- GaAlS3 in Cm: WC mean electron effective mass 0.59 m_e
- Pb2ZrTiO6 in P4/mmm: MACE-MPA-0 (machine-learned potential) volume 14 Å³/atom
- Zr2TiSiO8 in Cmm2: PBE0 calculated band gap 4.5 eV
- FePtPdNi in P2/m, +4.5% uniaxial strain along [100], other dimensions held: DFT (PBEsol) density of states within about 0.2 eV of the Fermi level 1.120 states/eV per atom, mean Fermi velocity 2.912 10⁵ m/s, spin polarisation near the Fermi level -63.92 %, largest spin moment on one atom 2.996 μB, energy relative to the unstrained cell 26.51 meV/atom, uniaxial stress, positive in tension 13.71 GPa
- MgTiCo6C2 in P4/mmm, +2% uniaxial strain along [100], other dimensions held: DFT (PBE) calculated band gap 0.0 eV
- perovskite KMgF3 in Pm-3m, +1.5% uniaxial strain along [110]: HSE06@PBE calculated smallest direct gap 9.730 eV
- WGeSiO6 in P2, +3% strain along the [001] axis, no transverse cell relaxation: MACE-MPA-0 (machine-learned potential) energy relative to the unstrained cell 4.262 meV/atom, uniaxial stress, positive in tension 2.697 GPa
- Sc2MnFeO6 in R3: RPBE (remark: doubtful: it includes the strain energy of another functional's geometry) formation energy -2.4 eV/atom
- Ga3Al2P3As2 in Imm2: hybrid DFT (HSE06) calculated smallest direct gap 2.225 eV
- TaNbC2 in P4/mmm, at the lattice parameters of TaNbN2: DFT (PBE) mean distance to the nearest neighbour 2.207 Å, mean distance from the C site to its 6 nearest neighbours 2.208 Å
- CuGaCl4 in Cmmm, at 4 GPa: hybrid DFT (HSE06) calculated smallest direct gap 1.754 eV
- TiHfSiGe in Pmm2: DFT (PBEsol) formation energy -0.5 eV/atom
- Zn3As2 in Pn-3m: LAK (remark: doubtful: the cell may not be fully relaxed) density of states within about 0.2 eV of the Fermi level 0.114 states/eV per atom
- H2CdO2 in P-3m1, +0.5% biaxial strain in the (0001) plane: WC calculated band gap 1.5 eV; vs lab value: H2CdO2 (P-3m1): band gap = 4.45 eV (nanostructure, 40 nm, optical absorption)
- CoPtAl2 in P2/m: DFT (PBEsol) formation energy -0.8 eV/atom
- Ge3Si5 in Amm2, uniaxial [010] strain of -1.6%: HSE06@PBE calculated band gap 0.8 eV
- InGaN2 in P3m1: PBEsol+D3 (remark: without LO-TO splitting) highest zone-center phonon frequency 667 cm-1
- TaW3Se5Te3 in Pm: vdW-DF-cx (remark: doubtful: it includes the strain energy of another functional's geometry) formation energy -0.4 eV/atom
- zinc-blende GaP in F-43m, at 4 GPa: r²SCAN+D3(BJ) volume 20 Å³/atom; vs lab value: GaP (F-43m) at ambient pressure: volume = 20.24 Å³/atom (diffraction)
- ScIn2GaO6 in R3: DFT (PBEsol) lowest optical phonon at the zone centre (negative if imaginary) 135.8 cm⁻¹
- SnGeSeTe in Pmm2, (001) in-plane biaxial strain of +1.5%, no out-of-plane cell relaxation: DFT-LDA (remark: without LO-TO splitting) highest zone-center phonon frequency 162 cm-1
- SnP in F-43m: DFT (PBEsol) density of states within about 0.2 eV of the Fermi level 1.009 states/eV per atom, mean Fermi velocity 4.811 10⁵ m/s, energy relative to the P-3m1 structure 252.8 meV/atom
- Cu2BiSb in P-6m2, -2% biaxial strain parallel to (0001): DFT (PBE) (remark: doubtful) strain normal to the (0001) plane 2.261 %
- HfZrO4 in Pc, -1% biaxial strain in the (100) plane: DFT (PBEsol) energy relative to the unstrained cell 2.750 meV/atom, mean in-plane stress, positive in tension -3.804 GPa
- InPb in Pm-3m: DFT (r2SCAN) volume 29 Å³/atom
- InS, ultrathin sheet, uniaxial strain εyy = +0.75%, y in-plane and ⊥ shortest lattice vector: DFT-LDA ionization energy 6.6 eV
- Mn2STe in Cm: MACE-MPA-0 (machine-learned potential) (remark: doubtful: it relaxed to a cell whose proportions differ from the given one's by over 8%) volume 27 Å³/atom
- Cu2AuIn2 in P3m1: DFT (r2SCAN) (remark: doubtful: it includes the strain energy of another functional's geometry) formation energy -0.1 eV/atom
- LuScTi2O7 in C2/m: SevenNet-l3i5 (machine-learned potential) bulk modulus 131 GPa
- BaFCl in P4/nmm: DFT (PBEsol) calculated smallest direct gap 5.225 eV
- Ca3P2 in P-3m1, +2% strain along the [11-20] axis, no transverse cell relaxation: PBE0 calculated smallest direct gap 2.934 eV
- Si2GeO6 in C222, -0.8% biaxial strain parallel to (001): DFT (PBEsol) lattice constant a 5.102 Å, lattice constant b 8.975 Å, lattice constant c 5.726 Å, density 2.847 g/cm³, mean distance to the nearest neighbour 1.629 Å, shortest distance from Ge to its first shell of neighbours 1.729 Å